Computed values

| Crystal | Symmetry | Case | Method | Remark | Result | lab value |
|---|---|---|---|---|---|---|
| trigonal lanthanum nickel phosphide La<sub>2</sub>Ni<sub>12</sub>P<sub>7</sub> | #147 | - | DFT-PBE | - | volume 13 Å³/atom | - |
| SiO2 | P212121 | - | DFT-r2SCAN | - | computed smallest valence-to-conduction band gap at the same k-point 6.277 eV | SiO2 (P42/mnm): optical gap 8.75 eV (single crystal, 290 K, optical absorption threshold) |
| boron antimonide | - | free-standing 2D crystal | r2SCAN+D3(BJ) | - | computed E<sub>gap</sub> 0.4 eV | - |
| tetragonal cesium silver antimony bromide | #123 | P4/mmm-ordered, unlike-pair fraction 33% | DFT-r2SCAN | doubtful: it includes the strain energy of another functional's geometry | energy relative to the Fm-3m ordering 48.56 meV/atom | - |
| rhombohedral Co<sub>8</sub>Ge<sub>5</sub>Si<sub>3</sub> | #146 | - | RPBE | doubtful: it includes the strain energy of another functional's geometry | formation energy -0.2 eV per atom | - |
| NaMnW2O8 | P2/c | - | PBE+U | - | lattice parameter a 10.03 Å; lattice constant b 5.898 Å; cell length c 5.053 Å; conventional-cell β 92.00 ° | - |
| Sc3GaAlN5 | I4mm | +1.5% biaxial strain in the (001) plane | DFT-PBEsol | doubtful: the gap is so narrow that the bands may be inverted | direction-averaged hole mass m<sub>h</sub> (harmonic mean) 0.312 m0 | - |
| rorisite (CaFCl) | P4/nmm | - | SevenNet-l3i5 (machine-learned potential) | - | bulk modulus B 45 GPa | - |